First-principles data

r²SCAN gives cubic Ti4C3N (Pm-3m) a DOS within ~0.2 eV of E_F of 0.208 states/eV per atom.
PBEsol gives tetragonal KCa4Sb3 (P4/mmm) a frequency of the lowest Γ-point optical mode (negative values denote imaginary frequencies) of -26.86 cm^-1.
LDA gives monoclinic arsenic sulfoiodide (AsSI) (C2/m) a frequency of the lowest Γ-point optical mode (negative values denote imaginary frequencies) of 22.17 cm^-1.
r²SCAN gives orthorhombic AgInSTe (I212121) an electron effective mass m* of 0.09 m0.
r2SCAN+D3(BJ) predicts that orthorhombic Ta2MoVS8 (Pmm2) has a DOS within ~0.4 eV of E_F of 0.316 states/eV per atom, a spin polarization ratio near the Fermi energy of -9.79 % and a maximum local spin moment of 1.306 Bohr magnetons.
HSE06 predicts that tetragonal NaCaP (P4/nmm) has a volume per atom of 28 Å³/atom.
r2SCAN+rVV10 gives hexagonal NbRu3Co2 (P-6m2) a volume per atom of 13 Å³/atom.
GFN1-xTB (tight binding) gives rhombohedral SnGe8C (R3m) a volume per atom of 23 Å³/atom.
HSE06 predicts that PbSn2ZnSe4 (Cm) has a calculated band gap of 1.3 eV.
HSE06 predicts that orthorhombic plumbous oxide (PbO) (Pnma) has a calculated minimum direct band gap of 2.799 eV. Experiment gives PbO (P4/nmm) a smallest direct gap of 2.84 eV (300 K, optical absorption).
HSE06+D3 predicts that CH4 (C2/c) (at 6 GPa) has a frequency of the lowest Γ-point optical mode (negative values denote imaginary frequencies) of 131.8 cm^-1.
HSE06 gives Na2ZnSnSe3S (Cm) a calculated band gap of 1.7 eV.